{"compound": "chalcopyrite CdSnAs2", "space_group": "I-42d", "system": "+1.6% biaxial strain in the (110) plane", "measured": "unstrained CdSnAs2 (chalcopyrite, I-42d): a = 6.094, c = 11.918 Å (x-ray diffraction), density = 5.72 g/cm³", "method": "DFT (PBEsol)", "a [Å]": 6.116, "unit-cell edge length c [Å]": 12.19, "density [g cm⁻³]": 5.550, "mean NN distance [Å]": 2.636, "shortest As–neighbor distance in the first coordination shell [Å]": 2.634, "longest As–X distance (X = first-shell neighbor) [Å]": 2.658}
{"compound": "Cu2GeS3", "space_group": "#44", "system": "-2.25% uniaxial strain along [010]", "measured": "unstrained Cu2GeS3 (diamond type): density = 4.36 g/cm³", "method": "DFT (r2SCAN)", "a [Å]": 3.751, "unit cell dimension b [Å]": 10.85, "unit-cell edge length c [Å]": 5.344, "density [g cm⁻³]": 4.517, "mean NN distance [Å]": 2.239, "shortest Cu–neighbor distance in the first coordination shell [Å]": 2.267}
{"compound": "stannite Ag2S4SnZn", "measured": "a = 5.786, c = 10.829 Å (pirquitasite, stannite type); Ag2S4SnZn (pirquitasite, I-4): density = 4.822 g/cm³ (X-ray density, natural mineral)", "method": "hybrid DFT (HSE06)", "a [Å]": 5.515, "unit-cell edge length c [Å]": 12.22, "density [g cm⁻³]": 4.718, "mean NN distance [Å]": 2.426, "mean separation ⟨d⟩ between silver and its 4 closest neighbors [Å]": 2.564}
{"compound": "Mo2O3", "space_group": "R-3c", "method": "DFT (r2SCAN)", "a [Å]": 4.642, "unit-cell edge length c [Å]": 16.80, "density [g cm⁻³]": 7.625, "mean NN distance [Å]": 2.049, "shortest O–neighbor distance in the first coordination shell [Å]": 2.049, "longest O–X distance (X = first-shell neighbor) [Å]": 2.126}
{"compound": "Mg3O4Zn", "space_group": "#221", "system": "at 15 GPa", "method": "DFT (r2SCAN)", "a [Å]": 4.117, "density [g cm⁻³]": 4.814, "mean NN distance [Å]": 2.059, "shortest Mg–neighbor distance in the first coordination shell [Å]": 2.059, "longest Mg–X distance (X = first-shell neighbor) [Å]": 2.059, "ΔV/V [%]": -7.037}
{"compound": "Ca2LaN2", "space_group": "#166", "method": "r2SCAN+D3(BJ)", "a [Å]": 3.658, "unit-cell edge length c [Å]": 28.30, "density [g cm⁻³]": 3.754, "mean NN distance [Å]": 2.478}
{"compound": "Al2As3In4P3", "space_group": "#156", "system": "at 4 GPa", "method": "DFT (r2SCAN)", "a [Å]": 4.071, "unit-cell edge length c [Å]": 19.99, "density [g cm⁻³]": 4.809, "mean NN distance [Å]": 2.448, "⟨d⟩ from the Al site to its 4 NNs [Å]": 2.418}
{"compound": "Ga6SbAs5", "space_group": "Cm", "method": "DFT (r2SCAN)", "a [Å]": 7.042, "unit cell dimension b [Å]": 12.20, "unit-cell edge length c [Å]": 7.106, "density [g cm⁻³]": 5.269, "mean NN distance [Å]": 2.472, "β (conventional cell) [deg]": 109.2}
{"compound": "AlN2Sc", "space_group": "#160", "method": "DFT (r2SCAN)", "a [Å]": 3.259, "unit-cell edge length c [Å]": 16.25, "density [g cm⁻³]": 3.331, "mean NN distance [Å]": 1.948, "shortest Al–neighbor distance in the first coordination shell [Å]": 1.887, "longest Al–X distance (X = first-shell neighbor) [Å]": 1.972}
{"compound": "Cl4K3Rb", "space_group": "#65", "measured": "K0.75Rb0.25Cl (alloy, rock salt, Fm-3m): density = 2.218 g/cm³ (300 K, X-ray density)", "method": "DFT (r2SCAN)", "a [Å]": 9.026, "unit cell dimension b [Å]": 12.76, "unit-cell edge length c [Å]": 4.506, "density [g cm⁻³]": 2.206, "mean NN distance [Å]": 3.161}
{"compound": "Ag2CdSe3SiTe", "space_group": "#8", "system": "-1.5% biaxial strain in the (100) plane", "method": "hybrid DFT (HSE06)", "a [Å]": 8.539, "unit cell dimension b [Å]": 8.219, "unit-cell edge length c [Å]": 7.319, "density [g cm⁻³]": 5.573, "mean NN distance [Å]": 2.451, "shortest Ag–neighbor distance in the first coordination shell [Å]": 2.632}
{"compound": "AsAuSi", "space_group": "#160", "method": "DFT (r2SCAN)", "a [Å]": 3.649, "unit-cell edge length c [Å]": 17.67, "density [g cm⁻³]": 7.334, "mean NN distance [Å]": 2.334}
{"compound": "Ba2Cu2SSeTe", "space_group": "#8", "method": "hybrid DFT (HSE06)", "a [Å]": 12.66, "unit cell dimension b [Å]": 4.296, "unit-cell edge length c [Å]": 7.936, "density [g cm⁻³]": 5.765, "mean NN distance [Å]": 2.634, "β (conventional cell) [deg]": 121.3}
{"compound": "chalcopyrite BeN2Si", "space_group": "#122", "measured": "BeN2Si (wurtzite, P63mc): density = 3.24 g/cm³ (calculated from lattice parameters, X-ray)", "method": "DFT (r2SCAN)", "a [Å]": 4.054, "unit-cell edge length c [Å]": 8.120, "density [g cm⁻³]": 3.242, "mean NN distance [Å]": 1.749}
{"compound": "InGaAl2N4", "space_group": "R-3m", "system": "+1% biaxial strain in the (0001) plane", "method": "DFT (r2SCAN)", "a [Å]": 3.029, "unit-cell edge length c [Å]": 29.57, "density [g cm⁻³]": 6.245, "mean NN distance [Å]": 2.107, "shortest N–neighbor distance in the first coordination shell [Å]": 2.068, "longest N–X distance (X = first-shell neighbor) [Å]": 2.276}
{"compound": "NiIn6", "space_group": "P4/mmm", "method": "DFT (r2SCAN)", "a [Å]": 4.422, "unit-cell edge length c [Å]": 8.388, "density [g cm⁻³]": 7.568, "mean NN distance [Å]": 2.817}
{"compound": "LaMgPdSi2", "space_group": "#119", "method": "DFT (r2SCAN)", "a [Å]": 4.222, "unit-cell edge length c [Å]": 10.84, "density [g cm⁻³]": 5.598, "mean NN distance [Å]": 2.635}
{"compound": "AsBaPt2", "space_group": "#122", "system": "-1% uniaxial strain along [110]", "method": "DFT (r2SCAN)", "a [Å]": 5.223, "unit-cell edge length c [Å]": 16.18, "density [g cm⁻³]": 9.065, "mean NN distance [Å]": 2.675, "shortest Ba–neighbor distance in the first coordination shell [Å]": 3.472, "longest Ba–X distance (X = first-shell neighbor) [Å]": 3.725}
{"compound": "Ag2BiGaSe4", "space_group": "I-4", "method": "DFT (r2SCAN)", "a [Å]": 6.126, "unit-cell edge length c [Å]": 12.07, "density [g cm⁻³]": 5.943, "mean NN distance [Å]": 2.536}
{"compound": "rock-salt ClRb", "space_group": "#225", "measured": "a = 6.58 Å (rock-salt, 298 K), density = 2.8 g/cm³ (halite type)", "method": "DFT (r2SCAN)", "a [Å]": 6.611, "density [g cm⁻³]": 2.779, "mean NN distance [Å]": 3.306, "minimum pair distance r_min around Rb sites [Å]": 3.306}
{"compound": "Cl2Zn", "space_group": "#137", "measured": "a = 3.7, c = 10.6 Å (γ), density = 3.09 g/cm³ (β, calculated from lattice parameters)", "method": "r2SCAN+D3(BJ)", "a [Å]": 3.667, "unit-cell edge length c [Å]": 10.61, "density [g cm⁻³]": 3.172, "mean NN distance [Å]": 2.274, "mean separation ⟨d⟩ between chlorine and its 2 closest neighbors [Å]": 2.274}
{"compound": "LiNbO3-type ZnTiO3", "space_group": "R3c", "system": "-3% biaxial strain in the (0001) plane", "measured": "unstrained ZnTiO3 (R3c): a = 5.095, c = 13.718 Å (powder X-ray diffraction); unstrained ZnTiO3 (R-3): density = 5.12 g/cm³ (298 K)", "method": "DFT (r2SCAN)", "a [Å]": 4.930, "unit-cell edge length c [Å]": 14.15, "density [g cm⁻³]": 5.393, "mean NN distance [Å]": 1.868, "shortest Ti–neighbor distance in the first coordination shell [Å]": 1.841, "longest Ti–X distance (X = first-shell neighbor) [Å]": 1.841}
{"compound": "CuHfZn", "space_group": "#187", "method": "DFT (PBEsol)", "a [Å]": 4.277, "unit-cell edge length c [Å]": 2.892, "density [g cm⁻³]": 11.14, "mean NN distance [Å]": 2.600}
{"compound": "alpha-N4Si3", "measured": "a = 7.75, c = 5.618 Å (α), density = 3.2 g/cm³ (α, 300 K)", "method": "DFT (r2SCAN)", "a [Å]": 7.752, "unit-cell edge length c [Å]": 5.619, "density [g cm⁻³]": 3.186, "mean NN distance [Å]": 1.727, "mean separation ⟨d⟩ between silicon and its 4 closest neighbors [Å]": 1.735}